Simulation summary

r2SCAN+D3(BJ) predicts that MgAg₂SiS₄ [I-42m] (external pressure of 4 GPa) has a total (electronic + ionic) dielectric constant of 7.3.
DFT-r2SCAN gives TiW2 [Fd-3m] a D(E) averaged from about 0.2 eV below to about 0.2 eV above E_F of 0.422 states/eV per atom, an isotropically averaged Drude plasma energy of 4.652 eV and a directionally averaged resistivity–mean free path product of 15.82 10⁻¹⁶ Ω m².
rSCAN predicts that NbCuAg [P63/mmc] has a D(E) averaged from about 0.4 eV below to about 0.4 eV above E_F of 0.343 states/eV per atom.
AK13 gives ScPO₄ [Cmmm] a theoretical smallest valence-to-conduction band gap at the same k-point of 2.200 eV.
DFT-PBEsol predicts that lanthanum zirconium palladium germanide (LaZrPd₂Ge₂) [P-3m1] has an atomic volume of 19.6 Å^3/atom.
DFT-r2SCAN gives lithium hydride (LiH) [R3m] an atomic volume of 8.2 Å^3/atom. Experiment gives LiH (Fm-3m) a volume of 8.45 Å³/atom (diffraction).
DFT-r2SCAN gives MnGa4 [Im-3m] (+2% biaxial strain in the (111) plane, other dimensions held) a theoretical bandgap of 0.00 eV. Measurements on unstrained MnGa4 (Im-3m) find a band gap of 0 eV (a metal, no gap).
DFT-r2SCAN gives intermetallic Ag₁₀PtAu [Fmmm] ((100) biaxial strain, ε = +1.5%) a first-shell Au bond distance (max.) of 2.938 Å and a relative change in the (100) interplanar spacing of -1.320 %.
DFT (LDA) gives SrAg₂GeSi [I4mm] a D(E) averaged from about 0.2 eV below to about 0.2 eV above E_F of 0.300 states/eV per atom.
DFT-PBEsol gives Pb₃Se₂Te [P2₁/m] a ΔH_f of -0.48 eV atom⁻¹.
DFT-PBEsol predicts that BaMgCu2 [R3m] has a directionally averaged resistivity–mean free path product of 16.76 10⁻¹⁶ Ω m², an in-plane ρλ product of 14.41 10⁻¹⁶ Ω m², a ρ × λ parallel to the c axis of 24.91 10⁻¹⁶ Ω m², a Poisson's ratio ν_H in the Hill approximation of 0.313, a v_L (polycrystal) of 3.374 km s⁻¹ and a transverse sound velocity v_t of the polycrystalline aggregate of 1.759 km s⁻¹.
DFT-r2SCAN gives chromium cobalt germanide (CrCoGe) [P6₃/mmc] a ΔH_f of -0.05 eV atom⁻¹.